Q: What does r2SCAN give for 2H-WSe$_2$ (under +3.38% shear between [1$\bar{1}$00] and [11$\bar{2}$0])?
A: The calculated smallest direct gap is 1.589 eV.
Measurements on WSe2 (P63/mmc) find a smallest direct gap of 1.69 eV (as the energy of the A exciton, extrapolated to 0 K, by reflectance contrast spectroscopy, on a flake 20 nm thick).

Task: estimate the GW (G₀W₀@r²SCAN) result for Ca10 N4 S3 Se1 [P1].
Answer: calculated smallest direct gap 2.314 eV

Task: estimate the HISS result for C14H24Si2 [C2/m] (at 1.5 GPa).
Answer: calculated smallest direct gap 6.000 eV and hole mass (harmonic mean over directions) 2.334 m_e

Task: estimate the M11 result for Mg1 Te1 [Fm$\bar{3}$m] (under uniaxial strain of +0.5% in the [001] direction).
Answer: calculated smallest direct gap 7.765 eV and median energy of the optical transitions 10.36 eV
Measurements on unstrained Mg1 Te1 (zincblende, F-43m) find a band gap of 3.4 eV (direct, low temperature).

Task: estimate the HSE06 result for KRhSe2 [R-3m] (+2% uniaxial strain along [0001]).
Answer: calculated smallest direct gap 2.015 eV, energy relative to the unstrained cell 1.649 meV/atom and uniaxial stress, positive in tension 1.224 GPa

Q: What does LDA (VWN) give for Na9 P1 Te3 [Pm$\bar{3}$m]?
A: The calculated smallest direct gap is 0.677 eV.

Task: estimate the HSE06 result for Bi4 Cs4 Hg1 Rb4 Zn1 [C2/m] (at 0.5 GPa).
Answer: calculated smallest direct gap 0.916 eV

Task: estimate the HSE06 result for Pb3 S4 Sr1 Te4 Zr2 [Amm2].
Answer: calculated smallest direct gap 1.167 eV

Q: What does HSE06 give for stannite-type Cu$_2$ZnGeTe$_4$ (-0.5% biaxial strain parallel to (110))?
A: The calculated smallest direct gap is 0.492 eV.

Task: estimate the DD-r²SCANH result for O5 Ta2 [C2/m] (under uniaxial strain of +0.8% in the [001] direction).
Answer: calculated smallest direct gap 6.148 eV
Experimentally, unstrained O5 Ta2 (Amm2) has a band gap of 4.0 eV (powder, diffuse reflectance).

Task: estimate the PBEsol result for C1 N1 Na1 O1 [R3m] (at 8 GPa).
Answer: calculated smallest direct gap 4.726 eV

Q: What does DSH give for Ge1 N1 O2 Y1 [I2$_1$2$_1$2$_1$]?
A: The calculated smallest direct gap is 2.983 eV.

Task: estimate the HSE06 result for K1 O3 Rb1 Sn2 [R$\bar{3}$m].
Answer: calculated smallest direct gap 1.772 eV and median energy of the optical transitions 5.652 eV

Task: estimate the HSE06 result for O6 Se1 Y2 [I$\bar{4}$2m] (keeping the Y$_2$SO$_6$ lattice).
Answer: calculated smallest direct gap 6.158 eV

Task: estimate the DD-PBE0 result for K2 La1 Nb5 O15 [P4/mbm] (-3.6% biaxial strain parallel to (001), zero out-of-plane strain).
Answer: calculated smallest direct gap 3.815 eV

Task: estimate the HSE06 result for Cd1 Hg1 Se3 Zn1 [P3m1] (keeping the CdHgZnS$_3$ lattice).
Answer: calculated smallest direct gap 1.000 eV

Q: What does HSE06+D3(BJ) give for C$_{14}$H$_{22}$Cl$_2$Cu$_2$N$_4$O$_2$ [P$\bar{1}$]?
A: The calculated smallest direct gap is 1.470 eV.

Q: What does TM give for C$_{12}$H$_{12}$N$_2$Te$_2$ [P$\bar{1}$]?
A: The calculated smallest direct gap is 1.480 eV.

Task: estimate the r²SCAN-L result for Cd1 Hg1 S5 Zn3 [R3m].
Answer: calculated smallest direct gap 0.988 eV

Task: estimate the PBEsol result for Ba1 La2 Nb2 O9 [I4/mmm] (under uniaxial strain of -1% in the [100] direction).
Answer: calculated smallest direct gap 1.666 eV

Q: What does DD-r²SCANH give for C1 O1 S1 [R3m] (at 8 GPa)?
A: The calculated smallest direct gap is 6.593 eV.

Task: estimate the evGW0@PBEsol result for Ag1 Ga1 Mg1 Te3 [Cm].
Answer: calculated smallest direct gap 1.121 eV

Q: What does DD-PBE0 give for Ca1 O5 Pb2 [C2/c]?
A: The calculated smallest direct gap is 1.741 eV.

Task: estimate the LC-ωPBE result for Cl6 K1 Na1 Sr2 [R3] (-2.4% biaxial strain parallel to (10$\bar{1}$0), zero out-of-plane strain).
Answer: calculated smallest direct gap 12.13 eV

Task: estimate the HSE06 result for Ag3 Cl1 I2 [Imm2].
Answer: calculated smallest direct gap 2.442 eV

Q: What does HLE17 give for Ca2 H2 O3 [P$\bar{3}$m1] (under uniaxial strain of +0.8% in the [11$\bar{2}$0] direction)?
A: The calculated smallest direct gap is 5.458 eV.

Q: What does PBEsol+D3(BJ) give for ordered GaTe$_{0.5}$S$_{0.5}$ [R3m] (-3% [1$\bar{1}$00] uniaxial strain, lateral dimensions fixed)?
A: The calculated smallest direct gap is 0.319 eV.

Task: estimate the LDA result for Hg2 Mg1 Pb1 Te4 [I$\bar{4}$2m] (remark: doubtful: the gap is so narrow that the bands may be crossed or inverted).
Answer: calculated smallest direct gap 0.945 eV

Q: What does SCAN0 give for K1 Li1 Nb2 O6 [Amm2]?
A: The calculated smallest direct gap is 5.363 eV.

Q: What does r²SCAN50 give for C$_{24}$H$_{20}$Si [P$\bar{4}$2$_1$c] (-0.5% biaxial strain parallel to (110))?
A: The calculated smallest direct gap is 7.645 eV.

Task: estimate the DD-RSH-CAM result for C6 Cl2 N4 S2 [P2$_1$/c] (at 6 GPa).
Answer: calculated smallest direct gap 2.430 eV

Task: estimate the PBEsol result for Zn5HgSe3Te3 [P3m1] (+4.5% shear strain between [11-20] and [1-100]) (remark: doubtful: the gap is so narrow that the bands may be crossed or inverted).
Answer: calculated smallest direct gap 0.126 eV